According to evGW0@r²SCAN, ZnCdSSe [P4̄m2] has a calculated VBM–CBM gap of 2.31 eV. As measured, Cd0.5Zn0.5S0.5Se0.5 (wurtzite, P63mc) has a band gap of 2.43 eV (film, 300 K, optical transmission).
At the r²SCAN+rVV10 level, the Ta-Ni compound TaNi₅ [Cmmm] shows a DOS within ~0.2 eV of EF of 0.785 states/eV per atom.
According to HSE06+D3, molybdenum tungsten selenide (Mo₂WSe₆) [Cm] has a calculated minimum direct band gap of 1.716 eV.
According to MACE-MPA-0 (machine-learned potential), yttrium indium nitride (Y₃InN) [Pm3̄m] has a formation energy per atom of -1.04 eV per atom.